{"compound": "Ca2MnO4", "space_group": "I41/acd, no. 142", "method": "r2SCAN+U", "maximum local moment m_max [μB]": 2.49, "μ0M [T]": 0.00, "energy change from FM to the most stable non-FM ordering [meV per magnetic atom]": -34, "lab value": "ordered moment = 2.6 μB (for Mn, 1.5 K, neutron powder diffraction)"}
{"compound": "CdTe2", "space_group": "Pbca, no. 61", "system": "temperature: 600, bands: hse06, carriers: holes, doping: 19", "method": "r2SCAN's bands fitted to HSE06's (with spin-orbit coupling)", "HSE06 band gap of the underlying bands, including spin–orbit coupling [eV]": 0.94}
{"compound": "CaPd6CdC", "space_group": "P4mm", "method": "r²SCAN", "theoretical density [g cm⁻³]": 9.57, "cohesive energy [eV atom⁻¹]": 4.23, "density of states at the Fermi level [per eV per atom]": 0.246}
{"compound": "(010)-oriented Mg8Ni3Mn2O13 surface", "space_group": "Cm, no. 8", "method": "r2SCAN+U", "γ_surf [J/m²]": 2.2}
{"compound": "PbLa2S4", "space_group": "I-42d, no. 122", "system": "wavelength: 193", "method": "HSE06", "HSE06 refractive index at 193 nm": 1.94, "HSE06 birefringence at 193 nm": 0.062}
{"compound": "SrIr2O4", "space_group": "P21/m, no. 11", "method": "r²SCAN", "shear elastic modulus [GPa]": 50, "E [GPa]": 132}
{"compound": "Cs4Cu2Hg2Cd3S8", "space_group": "C2, no. 5", "system": "temperature: 300", "method": "Boltzmann equation in PET-MAD, on a structure that the potential relaxed and DFT didn't", "MLIP-BTE average phonon linewidth normalized by frequency at 300 K [%]": 8.22}
{"compound": "ZnGa2GeN4", "space_group": "Cmc21", "method": "r²SCAN", "K0 [GPa]": 192}
{"compound": "PbBiMnO4", "space_group": "P21/c", "method": "r2SCAN+U", "K0 [GPa]": 45}
{"compound": "MnCu3", "space_group": "P63/mmc", "method": "r²SCAN", "K0 [GPa]": 136}
{"compound": "SrFe2OS2", "space_group": "Pmmn, no. 59", "method": "Boltzmann equation in r2SCAN", "remark": "without scattering by spins", "ratio of κL in the most conductive direction to that in the least conductive at 300 K (Boltzmann transport, r²SCAN)": 1.46, "300 K lattice thermal conductivity (LTC) in the lowest-κ direction from r2SCAN Boltzmann transport calculations [W/mK]": 3.75, "average lattice thermal conductivity at 300 K (r2SCAN) [W/mK]": 4.36}
{"compound": "SrZn2Sb2", "space_group": "I4/mmm, no. 139", "method": "r2SCAN+rVV10", "remark": "without spin-orbit coupling", "calculated VBM–CBM gap [eV]": 0.0, "lab value": "SrZn2Sb2 (P-3m1): band gap = 0.27 eV (polycrystal, thermal gap from the Seebeck maximum)"}